DFT results

cubic perovskite barium titanate by WC -> mean atomic volume 12.6 Å3/atom [experimental value: volume 13.14 Å³/atom (298 K, diffraction)]
VMnC₂ (P6̄m2, No. 187), -3% uniaxial strain parallel to [0001] by MACE-MPA-0 (machine-learned potential) -> mean atomic volume 8.6 Å3/atom
PbZrSi₂O₈ (Pmmm, No. 47) by SevenNet-l3i5 (machine-learned potential) -> wavenumber of the lowest-lying optical phonon at the Brillouin zone centre (negative if imaginary) -323.2 cm⁻¹
rock-salt InN (Fm-3m) by PBE (remark: without LO-TO splitting) -> maximum zone-center phonon frequency (no LO-TO splitting) 251 cm⁻¹ [experimental value: InN (F-43m): highest zone-centre phonon 457 cm⁻¹ (film, Raman scattering)]
GeSi₂ (P3̄m1, No. 164), under biaxial strain of -1% in the (0001) plane by PBEsol -> computed lowest direct band-gap energy E_dir 1.298 eV
ordered HfSn₀.₅Si₀.₅O₄ (Imm2, No. 44) by MACE-MPA-0 (machine-learned potential) -> bulk modulus K 195 GPa
ordered Mg₀.₂₅Zn₀.₇₅O (Amm2, No. 38), +0.75% uniaxial strain parallel to [001] by PBE -> a 3.285 Å, cell length b 7.917 Å, c-axis lattice parameter 7.963 Å, density ρ 4.561 g/cm^3, average nearest-neighbor distance ⟨d_NN⟩ 1.972 Å, minimum first-shell coordination distance d_min of O 1.965 Å
ordered Sn₀.₅Ge₀.₅ (I4̄m2, No. 119) by LDA -> mean atomic volume 22.1 Å3/atom
layered TiLiO₂ by PBE -> mean atomic volume 9.3 Å3/atom
ordered AlP₀.₅As₀.₂₅Sb₀.₂₅ (Pmm2, No. 25), +1% uniaxial strain parallel to [010] by SevenNet-l3i5 (machine-learned potential) -> mean atomic volume 23.7 Å3/atom
TlNbC2 (P63mc) by GW (G₀W₀@PBEsol) -> computed energy gap 0.39 eV
Li8SnO6 (R-3) by PBEsol -> computed energy gap 4.04 eV
Al₂In₂NAs₃ (Pm, No. 6), +2.4% uniaxial strain parallel to [100] by WC -> mean atomic volume 21.7 Å3/atom
chalcopyrite SnBeAs₂ by PBEsol -> computed lowest direct band-gap energy E_dir 0.803 eV
FeLaSe₃ (R3m, No. 160) by r²SCAN -> magnetic moment 0.00 μB/atom
Zn₃S₂Se (P3m1, No. 156), at a pressure of 3 GPa by SevenNet-0 (machine-learned potential) -> wavenumber of the lowest-lying optical phonon at the Brillouin zone centre (negative if imaginary) 57.32 cm⁻¹
alpha-PbO2-type germanium dioxide by r²SCAN -> mean atomic volume 9.1 Å3/atom [experimental value: GeO2 (P42/mnm): volume 9.20 Å³/atom (diffraction)]
NiSrBaAsO₆ (F4̄3m, No. 216), +3% uniaxial strain parallel to [001] by PBEsol -> E_strain 5.341 meV/atom, uniaxial stress σ (positive in tension) 4.579 GPa
CoRuMoTi (Pmmm, No. 47), in the WMoRuCo lattice by PBEsol -> magnetic moment 0.00 μB/atom
ordered In₀.₅Ga₀.₅S₀.₂₅Se₀.₇₅, sheet by PBE+D3(BJ) (remark: doubtful) -> EA 4.56 eV
Al₂ScBiO₆ (I4̄2m, No. 121), at a pressure of 8 GPa by MACE-MPA-0 (machine-learned potential) -> mean atomic volume 10.0 Å3/atom
AuGaCl4 (C2/m) by LDA (remark: doubtful) -> hole effective mass m_h* harmonically averaged over directions 3.094 mₑ
MoNiP2 (P-3m1), +1.6% biaxial strain in the (0001) plane by PBEsol -> a 3.363 Å, c-axis lattice parameter 5.464 Å, density ρ 6.723 g/cm^3, average nearest-neighbor distance ⟨d_NN⟩ 2.327 Å, minimum first-shell coordination distance d_min of Ni 2.275 Å, maximum distance from Ni to its first-shell neighbors 2.275 Å
MoCaBa₂O₆ (Fm3̄m, No. 225), (001) plane strained biaxially by +3%, remaining dimensions unchanged by SCAN -> E_strain 21.88 meV/atom, mean in-plane stress (negative in compression) 7.830 GPa
GaPb3 (Fm-3m) by WC (remark: doubtful) -> electronic density of states near the Fermi level (within about 0.2 eV) 0.637 states/eV per atom, mean Fermi speed 9.445 10⁵ m/s
Pt₅PdGe₃ (Amm2, No. 38) by SCAN -> electronic density of states near the Fermi level (within about 0.2 eV) 0.216 states/eV per atom
Hf₂N₂Se (P3̄m1, No. 164) by r²SCAN -> computed energy gap 0.92 eV
BaSnO2 (P4mm) by optB88-vdW -> bulk modulus K 53 GPa
CuO (P63mc) by SevenNet-0 (machine-learned potential) -> bulk modulus K 125 GPa
SbInSeTe₂ (R3m, No. 160) by LDA -> ΔH_f -0.26 eV per atom
indium monosulfide (Fm3̄m, No. 225), in the InSe lattice by PBE -> average nearest-neighbor distance ⟨d_NN⟩ 2.957 Å, mean S-site bond distance (CN = 6) 2.957 Å
zincblende aluminum arsenide (F4̄3m, No. 216), -0.75% uniaxial strain parallel to [111] by MACE-MPA-0 (machine-learned potential) -> mean atomic volume 23.3 Å3/atom [experimental value: unstrained AlAs (F-43m): volume 22.67 Å³/atom (diffraction)]